DFT results

## Cd2AlNO2 (Cmc21)
PBEsol results
conduction-band effective mass: 0.24 m₀

## RuCuAl (P4/nmm, No. 129)
LDA (VWN) results
computed band gap: 0.00 eV

## CaMg2Sb2 (P-3m1, No. 164), at 8 GPa
PBEsol results
lattice parameter along the a axis: 4.458 Å
c-axis lattice parameter: 7.029 Å
density: 4.561 g/cm^3
mean NN distance: 2.802 Å
distance from magnesium to the closest atom in its first coordination shell: 2.739 Å
maximum distance from Mg to its first-shell neighbors: 2.804 Å
lab value: CaMg2Sb2 (Al2CaSi2 type, P-3m1) at ambient pressure: density 3.95 g/cm³ (direct density measurement); CaMg2Sb2 (CaAl2Si2 type, trigonal, P-3m1) at ambient pressure: a = 4.66, c = 7.58 Å (literature diffraction)

## BaSrPdZn (R3m), on the lattice of BaSrPdAl
optB86b-vdW results
density of electronic states g(E) within roughly 0.2 eV on either side of the Fermi level: 0.718 states/eV per atom

## AgCuAu2 (Pmm2, No. 25)
r2SCAN results
computed band gap: 0.00 eV

## LiMoOsGa (F-43m, No. 216)
HSE06 results
bulk modulus K: 213 GPa

## RbYTe2 (R-3m, No. 166)
PBEsol results
remark: without LO-TO splitting
maximum zone-center phonon frequency (no LO-TO splitting): 180 cm-1

## Hg3Sb2Cl2 (P-1, No. 2)
LDA results
average volume per atom: 31.1 A^3/atom

## NiAs-type PtSn, under biaxial strain of -0.8% in the (11-20) plane
HSE06 results
lowest ω_opt(Γ) (< 0 if imaginary): 76.98 cm-1

## infinite-layer CaFeO2 (P4/mmm, No. 123)
PBEsol results
computed band gap: 0.00 eV

## Sr2NF (strontium nitride fluoride) (R-3m, No. 166), lattice parameters set to Ba2NF values
DD-r2SCANH results
computed Eg (direct): 2.708 eV

## ZnGa2Te4 (zinc gallium telluride) (P-42m, No. 111)
DD-r2SCANH results
computed band gap: 1.53 eV
lab value: ZnGa2Te4 (defect chalcopyrite (uncertain)): band gap 1.35 eV (298 K)